DFT results

DFT-r2SCAN predicts that orthorhombic radium cerium oxide (RaCeO3) (space group Imma, orthorhombic) has a formation energy of -3.4 eV per atom.

DFT-r2SCAN predicts that orthorhombic intermetallic Re2NiOs (space group Cmcm, orthorhombic) has a net magnetic moment of 0.0 μB per atom.

r2SCAN+rVV10 gives trigonal potassium lithium beryllium arsenide (KLiBe2As2) (space group P-3m1, trigonal) a net magnetic moment of 0.0 μB per atom.

DFT-r2SCAN predicts that tetragonal barium manganese phosphide (BaMn2P2) (space group I4/mmm, tetragonal) has a largest atomic moment of 3.70 μB and a magnetisation of 0.00 T. Experiment gives BaMn2P2 (I4/mmm) an ordered moment of 4.2 μB (ThCr2Si2-type tetragonal, powder, for Mn, neutron diffraction).

r2SCAN+rVV10 gives Zr3Te4S (space group R-3m) a density of 6.27 g/cm³, an energy above competing phases of 33 meV/atom, a cohesive energy of 5.12 eV/atom and a states at Fermi level of 0.27 per eV per atom.

DFT-r2SCAN predicts that MgNi (space group Pm-3m) has a shear modulus of 51 GPa and a Young's modulus of 131 GPa.

DFT-r2SCAN gives cubic manganese iron nitride (MnFe3N4) (space group P-43m, cubic) a formation energy of -0.2 eV per atom.

DFT-HSE06 predicts that Li3Bi (space group Pm-3n) has a calculated band gap of 0.8 eV. Experimentally, Li3Bi (Fm-3m) has a band gap of 0.7 eV (thermal gap).

a fit to the RPA's screening (on r2SCAN's bands) gives CsCaCl3 (space group R-3c) an inverse range of the screening of 1.26 Å⁻¹.

DFT-r2SCAN predicts that monoclinic NaNO3 (space group C2/c, monoclinic) has a density of 2.22 g/cm³ and a cohesive energy of 3.85 eV/atom. As measured, NaNO3 (R-3c) has a density of 2260 kg/m³ (solid) and a cohesive energy of 1795.4 kJ/mol, or 3.7216 eV per atom (enthalpy of atomisation at 298 K).

DFT-r2SCAN gives tetragonal yttrium osmium germanide (YOsGe) (space group P4/nmm, tetragonal) a formation energy of -0.6 eV per atom.

DFT-r2SCAN predicts that trigonal V2MnBaNa2O8 (space group P-3, trigonal) has a net magnetic moment of 0.0 μB per atom.

DFT-r2SCAN predicts that Th2Ti2Sb2O3 (space group I4/mmm) has a volume of 18 Å³ per atom.

r2SCAN+U+rVV10 predicts that rhombohedral cesium molybdenum chloride (Cs3Mo2Cl9) (space group R3m, rhombohedral) has a volume of 29 Å³ per atom. Experimentally, Cs3Mo2Cl9 (P63/mmc) has a volume of 29.37 Å³/atom (diffraction).

DFT-r2SCAN gives orthorhombic calcium oxide (CaO2) (space group Immm, orthorhombic) a net magnetic moment of 0.0 μB per atom.

DFT-r2SCAN predicts that triclinic nickel palladium gold oxide (Ni2Pd3Au2O8) (space group P-1, triclinic) has a volume of 14 Å³ per atom.

rev-vdW-DF2 predicts that Cs2Ta3I9 (space group C2/m) has a formation energy of -0.8 eV per atom.

r2SCAN+U gives monoclinic BiCaO2Cl (space group P21/m, monoclinic) a formation energy of -2.3 eV per atom.

r2SCAN+rVV10 gives monoclinic BaVP2O8 (space group C2/m, monoclinic) a shear modulus of 48 GPa and a Young's modulus of 118 GPa.

r2SCAN+rVV10 gives MnFeCoSi (space group F-43m) a net magnetic moment of 1.0 μB per atom. In the lab, it shows a saturation moment per atom of 0.8825 μB (single crystal, 50 K, magnetometry).

DFT-r2SCAN gives tetragonal holmium copper silver silicide (Ho2Cu3AgSi4) (space group P-4m2, tetragonal) a volume of 16 Å³ per atom.

DFT-r2SCAN gives monoclinic PTeO3F3 (space group Cc, monoclinic) an electronic permittivity by r2SCAN of 2.53.

DFT-r2SCAN predicts that orthorhombic lithium nickel iron oxide (Li2NiFe2O5) (space group Cmcm, orthorhombic) (element: Fe) has a range of the isomer shifts of ⁵⁷Fe's sites of 0.02 mm/s and a quadrupole splitting of ⁵⁷Fe of 1.09 mm/s.

DFT-PBE predicts that orthorhombic intermetallic Fe3Co2 (space group Pnma, orthorhombic) has a density of 8.22 g/cm³, an energy above competing phases of 18 meV/atom, a cohesive energy of 5.00 eV/atom and a states at Fermi level of 0.57 per eV per atom.

DFT-PBE gives orthorhombic CuLa2O4 a formation energy of -2.6 eV per atom.

DFT-r2SCAN predicts that Lu2ThO4F2 (space group P-3m1) has a volume of 13 Å³ per atom.

r2SCAN+U (on a learned potential's structures, which DFT didn't relax again where its forces were small, with any size correction from that potential's own relaxations) predicts that hexagonal iron fluoride (FeF3) (space group P6322, hexagonal) (ion: Li, by: interstitial, directions: 1) has a migration barrier for interstitial Li of 0.37 eV.

r2SCAN+rVV10 predicts that tetragonal barium selenide (BaSe3) (space group P-421m, tetragonal) has a density of 5.52 g/cm³, an energy above competing phases of -43 meV/atom and a cohesive energy of 3.85 eV/atom. As measured, BaSe3 (P-421m) has a density of 5.52 g/cm³ (BaS3 type, X-ray powder diffraction).

r2SCAN+rVV10 predicts that tetragonal cesium silver fluoride (CsAgF2) (space group P4/nmm, tetragonal) has a formation energy of -2.0 eV per atom.

DFT-r2SCAN gives hexagonal yttrium platinum germanide (YPtGe) (space group P-62m, hexagonal) a net magnetic moment of 0.0 μB per atom.

r2SCAN+U gives tetragonal copper molybdenum fluoride (CuMoF4) (space group I41md, tetragonal) a formation energy of -2.2 eV per atom.

DFT-HSE06 gives rhombohedral thallium tantalum fluoride (TlTaF6) (space group R-3, rhombohedral) a calculated least direct gap of 6.31 eV.